Simulation summary

At the PBEsol level, Cd₃PbSeTe₃ [R3m, #160] shows a formation energy of -0.3 eV per atom.
At the PBEsol level, Sr₂AuCu [Fm3̄m, #225] shows a formation energy of -0.3 eV per atom.
At the PET-OMAD-S (machine-learned potential) level, Zr3Zn [Pm-3n] shows a formation energy of -0.1 eV per atom.
At the WC level, monoclinic Ga₂S₃ shows a formation energy of -0.7 eV per atom. In experiments on it, the formation enthalpy is -122.8 kcal/mol (298 K).
According to RPA@PBEsol, VNi₂Al [Fm3̄m, #225] (remark: doubtful: it includes the strain energy of another functional's geometry) has a formation energy of -0.4 eV per atom.
According to r2SCAN, YIr [P6₃/mmc, #194] has a formation energy of -0.8 eV per atom. When YIr (phase not stated) is measured, the formation enthalpy is -132 kJ/mol (298 K, high temperature calorimetry).
According to r2SCAN, Mg2PdH4 [I4/mmm] has a formation energy of -0.2 eV per atom.
According to AM05, TaHfWMo [F4̄3m, #216] has a formation energy of 0.0 eV per atom.
According to r2SCAN, YLu₃B₄ [Cm, #8] has a formation energy of -0.5 eV per atom.
At the WC level, HfAg [P2₁/m, #11] (remark: doubtful: it includes the strain energy of another functional's geometry) shows a formation energy of 0.1 eV per atom.
According to r²SCAN+D3(BJ), SnHfV₂S₈ [P2/m, #10] has a formation energy of -1.1 eV per atom.
According to LDA, TiAl₃N₄ [Pm3̄m, #221] has a formation energy of -1.8 eV per atom.
At the LDA level, CuGeAsTe [R3m, #160] shows a formation energy of 0.0 eV per atom.
At the LDA level, Ta₃Nb₂Mo [Cmmm, #65] (remark: doubtful: it includes the strain energy of another functional's geometry) shows a formation energy of 0.0 eV per atom.
According to r2SCAN, MgZn3O4 [P-43m] has a formation energy of -1.9 eV per atom.
At the PBEsol level, BaPtO3 [Cmcm] shows a formation energy of -1.6 eV per atom.
At the HSE06 level, RbNbF₃ [Pm3̄m, #221] (remark: doubtful: the cells may be in different spin or electronic states, so their differences needn't come from the stated change) shows a formation energy of -2.1 eV per atom.
At the r²SCAN+SOC level, HfZr₄WN₆ [P3m1, #156] shows a formation energy of -1.5 eV per atom.
According to MS2, MoMn₂Al [Fm3̄m, #225] (remark: doubtful) has a formation energy of -0.1 eV per atom.
At the r2SCAN level, WPtCu [P4/nmm, #129] shows a formation energy of -0.1 eV per atom.
At the SevenNet-0 (machine-learned potential) level, YZn₂SbO₆ [R3, #146] shows a formation energy of -2.0 eV per atom.
According to r²SCAN+rVV10, AgCuCdGeSe₃S [P1, #1] has a formation energy of -0.4 eV per atom.
At the PBEsol level, K2SrGeCl6 [R3] shows a formation energy of -1.8 eV per atom.
At the SevenNet-l3i5 (machine-learned potential) level, Mg₂Pt [I4/mcm, #140] shows a formation energy of -0.7 eV per atom. Experiment gives it a formation enthalpy of -195.6 kJ/mol (powder, 298 K, solution calorimetry in tin).
At the r²SCAN+D3(BJ) level, Y3TaO7 [Cmcm] (remark: doubtful: it includes the strain energy of another functional's geometry) shows a formation energy of -3.8 eV per atom.
According to PBEsol, Y₃ZrCo₆Al₂ [R3m, #160] has a formation energy of -0.3 eV per atom.
At the RPA@PBEsol level, Cr₃Si [Fm3̄m, #225] (remark: doubtful: it includes the strain energy of another functional's geometry) shows a formation energy of -0.1 eV per atom. Measurements on Cr3Si (Pm-3n) find a formation enthalpy of -33.7 kcal/mol (298 K).
According to r2SCAN, SrLaZnIn [F-43m] has a formation energy of -0.4 eV per atom.
According to optB88-vdW, ordered Sn₀.₅Ge₀.₅Se₀.₅Te₀.₅ [P2₁/m, #11] has a formation energy of -0.2 eV per atom.
According to HSE06, AuRhCuZn [F4̄3m, #216] (remark: doubtful: it includes the strain energy of another functional's geometry) has a formation energy of -0.3 eV per atom.
According to PBEsol, RbPtO₆Cl [P312, #149] has a formation energy of -0.3 eV per atom.
At the HSE06 level, TaNbWMo [I4/mmm] shows a formation energy of -0.1 eV per atom.